DFT results

GGA-PBE predicts that CrO₄V (I4₁md, No. 109) has a unit-cell parameter a of 6.441 Å, a unit-cell edge length c of 5.740 Å, a crystal density of 4.656 g/cc, a mean nearest-neighbour (NN) spacing of 1.874 Å and a minimum distance between any two atoms of 1.832 Å.
GGA-PBE predicts that Cs₂F₆InSc (Fm3̄m, No. 225) has a unit-cell parameter a of 9.462 Å, a crystal density of 4.231 g/cc, a mean nearest-neighbour (NN) spacing of 2.370 Å and a Cs–neighbour distance averaged over the 12 closest atoms of 3.361 Å.
r²SCAN gives C₃HfNbTa (P3m1, No. 156) a unit-cell parameter a of 3.202 Å and a unit-cell edge length c of 7.820 Å.
GGA-PBE predicts that anatase-type O₂Sn has a unit-cell parameter a of 4.053 Å, a unit-cell edge length c of 10.36 Å, a crystal density of 5.882 g/cc, a mean nearest-neighbour (NN) spacing of 2.085 Å and a Sn–neighbour distance averaged over the 6 closest atoms of 2.089 Å. When O2Sn (cassiterite, P42/mnm) is measured, the density is 6.992 g/cm³ (X-ray density).
GGA-PBEsol predicts that Mn5Fe3 (I4/mmm) (remark: doubtful) has a unit-cell parameter a of 4.857 Å and a unit-cell edge length c of 6.883 Å.
GGA-PBE gives a Sn dopant on a Ga site in AlAs₃Ga₂ (Cm, No. 8) (substitution level 1/10) a unit-cell parameter a of 7.105 Å, a b of 12.31 Å, a unit-cell edge length c of 4.112 Å, a ⟨dNN⟩ (dopant site, 4-fold coordination) of 2.677 Å and a relative change in volume per atom of 2.644 %.
GGA-PBEsol predicts that NbSe₄V (Cmmm, No. 65) has a unit-cell parameter a of 8.665 Å, a b of 8.727 Å, a unit-cell edge length c of 3.352 Å, a crystal density of 6.023 g/cc, a mean nearest-neighbour (NN) spacing of 2.454 Å and a minimum distance between any two atoms of 2.415 Å.
r²SCAN predicts that a Sb dopant on a Te site in rhombohedral GeTe (substitution level 1/16) has a unit-cell parameter a of 4.149 Å, a ⟨dNN⟩ (dopant site, 6-fold coordination) of 2.963 Å and a relative change in volume per atom of -0.737 %.
GGA-PBEsol predicts that HfSiC2 (P63mc) has a unit-cell parameter a of 3.345 Å and a unit-cell edge length c of 10.72 Å.
GGA-PBEsol predicts that a Sn dopant on a Ga site in ordered In₀.₇₅Ga₀.₂₅Sb (P4̄3m, No. 215) (substitution level 1/4) has a unit-cell parameter a of 6.463 Å, a ⟨dNN⟩ (dopant site, 4-fold coordination) of 2.874 Å and a relative change in volume per atom of 2.027 %.
GGA-PBE gives a Mo dopant on a W site in hexagonal CW (x_Mo = 5.56%) a unit-cell parameter a of 2.920 Å, a unit-cell edge length c of 2.845 Å, a ⟨dNN⟩ (dopant site, 6-fold coordination) of 2.209 Å and a relative change in volume per atom of -0.060 %.
GGA-PBEsol predicts that a W dopant on a Ta site in ordered Ta₀.₅Nb₀.₅P (Pmm2, No. 25) (substitution level 1/8) has a unit-cell parameter a of 3.284 Å, a b of 3.308 Å, a unit-cell edge length c of 5.684 Å, a ⟨dNN⟩ (dopant site, 6-fold coordination) of 2.491 Å and a relative change in volume per atom of -0.557 %.
r²SCAN predicts that a vanadium dopant on a W site (site 1 of 2) in O₅SnW (Pm, No. 6) (substitution level 1/4) has a unit-cell parameter a of 6.411 Å, a b of 3.750 Å, a unit-cell edge length c of 7.376 Å, a ⟨dNN⟩ (dopant site, 6-fold coordination) of 2.012 Å and a relative change in volume per atom of -1.077 %.
GGA-PBE predicts that an Al dopant on a Sn site in Mg₂N₄SiSn (I4̄, No. 82) (substitution level 1/4) has a unit-cell parameter a of 4.721 Å, a unit-cell edge length c of 8.771 Å, a ⟨dNN⟩ (dopant site, 4-fold coordination) of 1.918 Å and a relative change in volume per atom of -2.066 %.
r2SCAN+D3(BJ) gives a Bi dopant on a Te site in Sb₂Se₂Te (R3m, No. 160) (x_Bi = 25%) a unit-cell parameter a of 4.106 Å, a unit-cell edge length c of 29.15 Å, a ⟨dNN⟩ (dopant site, 3-fold coordination) of 2.990 Å and a relative change in volume per atom of -1.453 %.
rev-vdW-DF2 gives CuFeI₄ (P2/m, No. 10) a unit-cell parameter a of 6.600 Å, a b of 3.880 Å, a unit-cell edge length c of 7.088 Å, a crystal density of 5.738 g/cc, a mean nearest-neighbour (NN) spacing of 2.737 Å and an angle between the a and c axes of the conventional cell of 91.62 °.
r2SCAN+rVV10 gives rhombohedral Cl₃Cr (R3̄, No. 148) a unit-cell parameter a of 5.950 Å, a unit-cell edge length c of 17.15 Å, a crystal density of 3.000 g/cc, a mean nearest-neighbour (NN) spacing of 2.343 Å and an average interlayer spacing of 5.717 Å. Measurements on Cl3Cr (R-3) find a = 6 Å (FeCl3 type). Measurements on Cl3Cr (hexagonal) find a density of 2.87 g/cm³ (298 K).
r²SCAN predicts that Zn substituting for Ga in GaAlAsSb (Pmm2) (1 in 8) has a unit-cell parameter a of 4.171 Å, a b of 4.179 Å, a unit-cell edge length c of 5.929 Å, a ⟨dNN⟩ (dopant site, 4-fold coordination) of 2.543 Å and a relative change in volume per atom of -0.299 %.
GGA-PBEsol gives NaPZn (P4/nmm, No. 129) a unit-cell parameter a of 4.008 Å and a unit-cell edge length c of 6.847 Å. Measurements on NaPZn (P4/nmm) find a = 4.066 Å.
r²SCAN gives spinel Zn2SnO4 (Fd-3m) a unit-cell parameter a of 8.639 Å. In the lab, it shows a = 8.672 Å (cubic spinel, powder, inversion parameter 0.81, XRD Rietveld refinement).
GGA-PBEsol predicts that PdSeS (Pca21) has a unit-cell parameter a of 5.710 Å, a b of 5.616 Å, a crystal density of 6.053 g/cc, a mean nearest-neighbour (NN) spacing of 2.277 Å and a S–neighbour distance averaged over the 3 closest atoms of 2.302 Å.
r²SCAN gives wolframite-type O₄ScTa a unit-cell parameter a of 4.807 Å, a b of 5.690 Å, a unit-cell edge length c of 5.111 Å, a crystal density of 6.891 g/cc, a mean nearest-neighbour (NN) spacing of 1.952 Å and an angle between the a and c axes of the conventional cell of 91.42 °.
GGA-PBEsol predicts that C₅Hf₆N (C2/m, No. 12) has a unit-cell parameter a of 16.87 Å, a b of 3.249 Å, a unit-cell edge length c of 5.626 Å and an angle between the a and c axes of the conventional cell of 109.5 °.
r²SCAN gives CdHgSeTe (P3m1, No. 156) a unit-cell parameter a of 4.505 Å and a unit-cell edge length c of 7.363 Å.